{"formula": "monoclinic Ca5MgCl12", "sg": "C2/m", "xc": "hybrid DFT (HSE06)", "calculated band gap with SOC [eV]": 6.70}
{"formula": "tetragonal NpSi2 (neptunium disilicide)", "sg": "I4_1/amd", "xc": "DFT (r2SCAN)", "calculated band gap with SOC [eV]": 0.00}
{"formula": "rhombohedral Mg4PtAg2", "sg": "R-3m", "xc": "DFT (r2SCAN)", "calculated band gap with SOC [eV]": 0.00}
{"formula": "Ni2AuSe3", "sg": "P-3m1", "xc": "hybrid DFT (HSE06)", "calculated band gap with SOC [eV]": 0.00}
{"formula": "orthorhombic BaAg2SbTe4", "sg": "I222", "xc": "r²SCAN+rVV10", "calculated band gap with SOC [eV]": 0.00}
{"formula": "monoclinic CaAu8In2", "sg": "C2/m", "xc": "DFT (r2SCAN)", "calculated band gap with SOC [eV]": 0.00}
{"formula": "triclinic Pt6AuB3", "sg": "P1", "xc": "DFT (r2SCAN)", "calculated band gap with SOC [eV]": 0.00}
{"formula": "cubic Ag7Te", "sg": "Fm-3m", "xc": "DFT (r2SCAN)", "calculated band gap with SOC [eV]": 0.00}
{"formula": "tetragonal Y4SnTe3", "sg": "I4/mmm", "xc": "hybrid DFT (HSE06)", "calculated band gap with SOC [eV]": 0.00}
{"formula": "cubic Li4MnI6F", "sg": "F-43m", "xc": "r²SCAN+U+rVV10", "calculated band gap with SOC [eV]": 0.00}
{"formula": "monoclinic Ta2PdSe6", "sg": "C2/m", "xc": "hybrid DFT (HSE06)", "calculated band gap with SOC [eV]": 0.00, "lab value": "band gap = 0 eV (a metal, no gap)"}
{"formula": "tetragonal Cs8Au5At", "sg": "I-4", "xc": "DFT (r2SCAN)", "calculated band gap with SOC [eV]": 0.00}
{"formula": "tetragonal FePt9In2", "sg": "P4/mmm", "xc": "DFT (r2SCAN)", "calculated band gap with SOC [eV]": 0.00}
{"formula": "tetragonal PdGaSb", "sg": "P4_2/mmc", "xc": "hybrid DFT (HSE06)", "calculated band gap with SOC [eV]": 0.00}
{"formula": "tetragonal NdNi2Sb2", "sg": "I4/mmm", "xc": "DFT (r2SCAN)", "remark": "4f levels left out", "calculated band gap with SOC [eV]": 0.00}
{"formula": "monoclinic NaAc2PtO6", "sg": "P2_1/c", "xc": "DFT (r2SCAN)", "calculated band gap with SOC [eV]": 0.00}
{"formula": "rhombohedral Pt4B", "sg": "R-3m", "xc": "DFT (r2SCAN)", "calculated band gap with SOC [eV]": 0.00}
{"formula": "cubic Cs4KPu3Cl12", "sg": "Im-3m", "xc": "r²SCAN+U", "calculated band gap with SOC [eV]": 0.00}
{"formula": "Pa2ZrSe6", "sg": "C2/m", "xc": "r²SCAN+rVV10", "calculated band gap with SOC [eV]": 0.00}
{"formula": "orthorhombic V12Al3Sb", "sg": "Pmmm", "xc": "DFT (r2SCAN)", "calculated band gap with SOC [eV]": 0.00}
{"formula": "orthorhombic Ba4ZnBi8", "sg": "Pmm2", "xc": "r²SCAN+rVV10", "calculated band gap with SOC [eV]": 0.00}
{"formula": "orthorhombic MnPd3Pt2", "sg": "Cmmm", "xc": "DFT (r2SCAN)", "calculated band gap with SOC [eV]": 0.00}
{"formula": "tetragonal Li3Pd2Sb", "sg": "I4_1/amd", "xc": "hybrid DFT (HSE06)", "calculated band gap with SOC [eV]": 0.00}
{"formula": "orthorhombic La3Ni2Sn7", "sg": "Cmmm", "xc": "DFT (r2SCAN)", "calculated band gap with SOC [eV]": 0.00}